Computed values

With PET-OMat-S (machine-learned potential), we obtain for Ni4ScNaSi2 (#187) an isotropic shear modulus μ (Hill approximation) of 40.98 GPa, a VRH Young's modulus of 101.7 GPa, an elastic stiffness constant C11 of 198.5 GPa, an elastic stiffness constant C12 of 80.20 GPa, an elastic stiffness constant C13 of 19.44 GPa and an elastic stiffness constant C33 of 66.39 GPa. Calculations on ZrMoSe4 (#187) with rev-vdW-DF2 (remark: without LO-TO splitting) yield a maximum zone-center phonon frequency (no LO-TO splitting) of 318 cm⁻¹. Calculations on yttrium monoaluminate (#167) with DFT-PBE yield an orientationally averaged effective hole mass (harmonic average) of 0.943 m_e. Calculations on GaAl3Sb2As2 (#35) (+3.6% isotropic strain within the (001) plane) with DFT (LDA) yield a volume per atom of 26.1 A^3/atom. In the lab, unstrained ZrSiO4 (phase not stated) shows a band gap of 6.5 eV (approximate). With GW (G0W0 from PBE), we obtain for zirconium(IV) silicate (#88) (lattice fixed to that of ZrGeO4) a theoretical band-gap energy of 5.83 eV. With SevenNet-l3i5+D3(BJ) (machine-learned potential), we obtain for In2NP (#26) (uniaxial [100] strain of +1%) a volume per atom of 20.0 A^3/atom. Calculations on GaSc2N3 (#164) (lattice fixed to that of Sc2InN3) with DFT-PBE yield a lowest optical-branch frequency at the BZ center (negative for an imaginary mode) of 50.48 cm⁻¹ and a mean high-frequency relative permittivity of 10.19. With DFT-PBE, we obtain for Ti8CN7 (Cmmm) (+1% biaxial strain in the (001) plane) a theoretical band-gap energy of 0.00 eV. With DFT-r2SCAN, we obtain for BaVBi2 (I4/mmm) a net magnetization of 0.00 Bohr magnetons per atom. Measurements on CuBr (F-43m) find a volume of 23.09 Å³/atom (diffraction). With PET-MAD-S 1.6 (machine-learned potential), we obtain for γ-copper monobromide (#216) a volume per atom of 22.5 A^3/atom. Measurements on ZnO (P63mc) find a band gap of 3.2 eV (300 K). Calculations on rock-salt zinc monoxide with DFT-PBEsol yield a theoretical smallest direct gap of 2.298 eV. With DFT-PBE, we obtain for TiCaO2Te (#156) an a of 3.660 Å, a c of 7.222 Å, a density ρ of 4.905 g/cm³, a mean nearest-neighbour distance of 2.219 Å, a shortest O nearest-neighbour distance of 1.906 Å and a maximum distance from O to its first-shell neighbors of 2.679 Å. Calculations on GaLuO3 (#156) with DFT-PBEsol yield a static εr of 13.6. Calculations on NiPd3Ge2Si2 (#6) with DFT-PBE yield a density of states within about 0.2 eV of the Fermi energy of 0.319 states/eV per atom. With LAK, we obtain for Nb2ZrHfSe8 (#25) (7.5 GPa) a density of states within about 0.4 eV of the Fermi energy of 0.365 states/eV per atom. With DFT-PBEsol, we obtain for SrNiO2 (Cmcm) (spins ferromagnetic) a theoretical band-gap energy of 0.00 eV. Calculations on MoRuHfN3 (#107) (16 GPa) with DFT-PBEsol yield an a of 3.049 Å, a c of 12.77 Å, a density ρ of 11.68 g/cm³, a mean nearest-neighbour distance of 2.068 Å, a shortest Mo nearest-neighbour distance of 1.974 Å and a maximum distance from Mo to its first-shell neighbors of 1.974 Å. With DFT-PBEsol, we obtain for PbGe2 (#164) an E_f of 0.22 eV/atom. Calculations on vanadium(IV) selenide (#164) with rev-vdW-DF2 (remark: not the ground state; doubtful) yield a net magnetization of 0.17 Bohr magnetons per atom. In the lab, CsO (Immm) shows a highest zone-centre phonon of 742 cm⁻¹ (by Raman scattering). Calculations on caesium peroxide (#71) with DFT-PBEsol (remark: without LO-TO splitting) yield a maximum zone-center phonon frequency (no LO-TO splitting) of 837 cm⁻¹. Calculations on ordered Ta0.75Nb0.25Ru (#47) with MACE-MPA-0 (machine-learned potential) yield a volume per atom of 16.2 A^3/atom. Experimentally, AgZn (Pm-3m) has a volume of 15.72 Å³/atom (diffraction). Calculations on beta′-AgZn (Pm-3m) with DFT-PBEsol yield a volume per atom of 15.2 A^3/atom. With PBE+D3(BJ), we obtain for NbWSe2Te2 (P3m1) (-2% biaxial strain in the (0001) plane) a theoretical band-gap energy of 0.00 eV. Calculations on an atomically thin sheet of ZnSnSe2 with PBE0@PBE (remark: doubtful) yield a conduction band minimum below the vacuum level of 4.32 eV.